Calculated properties

Compound; Symmetry; System; Method; Remark; Result; experiment
AlGa3As4; P3m1; [0001] axis strained by +1.5%, remaining dimensions unchanged; PBEsol; -; lowest optical phonon at the zone centre (negative if imaginary) 47.92 cm⁻¹; -
Pb3S2Se; P-3m1; [0001] axis strained by +1.5%, remaining dimensions unchanged; SevenNet-0 (machine-learned potential); -; "energy relative to the unstrained cell 1.236 meV/atom; uniaxial stress, positive in tension 0.933 GPa"; -
1T-HfS2; -; -; GW (G0W0 from PBE); -; calculated smallest direct gap 2.885 eV; -
Ge2Si5C5; P3m1; at 2 GPa; SCAN; -; calculated band gap 0.0 eV; -
MoAlN2; R-3m; -; LDA; -; "density of states within about 0.2 eV of the Fermi level 0.288 states/eV per atom; mean Fermi velocity 6.238 10⁵ m/s"; -
ZrPbO2Se; P4/mmm; at 7.5 GPa; HSE06@PBE; -; calculated band gap 1.3 eV; -
NiRu3Si8; Cmmm; -; PW91; -; calculated band gap 0.0 eV; -
ZrO2; P4_2/nmc; +3.6% equibiaxial strain in (001); optB88-vdW; without LO-TO splitting; top optical phonon 608 cm-1; unstrained ZrO2 (tetragonal, P42/nmc): highest zone-centre phonon = 648 cm⁻¹ (powder, Raman spectroscopy)
KLiNb2O6; R3m; -0.8% biaxial strain in the (0001) plane; HSE06@PBE; -; calculated smallest direct gap 3.954 eV; -
TiGeC2; P6_3mc; at 6 GPa; HSE06; -; calculated smallest direct gap 2.204 eV; -
TaSe2; -; 2D sheet; PBEsol; -; "density of states within about 0.2 eV of the Fermi level 0.605 states/eV per atom; mean in-plane Young's modulus of the sheet 80.35 N/m"; -
SnTaSr2O6; P4/mmm; -; PBEsol; -; volume 14 Å³/atom; -
GaSc4N5; C2/m; -; HSE03; -; calculated smallest direct gap 2.160 eV; -
In4AlP5; R3m; -; GFN1-xTB (tight binding); -; "shear modulus (Hill average) 26.65 GPa; Young's modulus (Hill average) 70.65 GPa; elastic constant C11 106.4 GPa; elastic constant C12 50.26 GPa; elastic constant C13 44.38 GPa; elastic constant C33 117.2 GPa"; -
Pt8GeSi7; Cm; +0.5% equibiaxial strain in (010); PET-OMAD-S (machine-learned potential); -; "energy relative to the unstrained cell 0.430 meV/atom; mean in-plane stress, positive in tension 0.934 GPa"; -
calcite-type NiCO3; -; uniaxial [11-20] strain of +1%; r2SCAN; -; "largest spin moment on one atom 1.683 μB; energy relative to the unstrained cell 0.615 meV/atom; uniaxial stress, positive in tension 2.386 GPa"; NiCO3 (R-3c): ordered moment = 1.9 μB (for Ni, at 4.5 K, by neutron diffraction, on a powder)
CdZnTe2; P3m1; -; PBE+D3; -; calculated band gap 0.8 eV; -
Cu8Ag6PtNi; Pm; biaxially strained by +2.4% in the (010) plane, cell otherwise fixed; EAM (force field); -; "energy relative to the unstrained cell 12.53 meV/atom; mean in-plane stress, positive in tension 5.595 GPa"; -
TiZr3O8; C222; -; PBEsol; doubtful; hole mass (harmonic mean over directions) 2.934 m_e; -
ScB3N4; Imm2; -; PBE+D3(BJ); -; "density 2.670 g/cm³; mean distance to the nearest neighbour 1.523 Å; lattice constant a 2.660 Å; lattice constant b 12.29 Å; lattice constant c 5.076 Å; mean distance from the Sc site to its 3 nearest neighbours 1.842 Å"; -
TiZrPb2O6; P4/mmm; -; HSEsol; -; calculated band gap 2.8 eV; -
Hg2STe; P3m1; -; revPBE+U; -; lowest optical phonon at the zone centre (negative if imaginary) 15.35 cm⁻¹; -
Zn2MgO3; P3m1; biaxially strained by +3% in the (0001) plane, cell otherwise fixed; vdW-DF-C09; -; mean electron mass 0.20 m_e; -
SiSe2; C2; biaxially strained by +2% in the (001) plane, cell otherwise fixed; PBEsol; -; "mean distance to the nearest neighbour 2.302 Å; shortest distance from Si to its first shell of neighbours 2.277 Å; longest distance from Si to its first shell of neighbours 2.337 Å"; -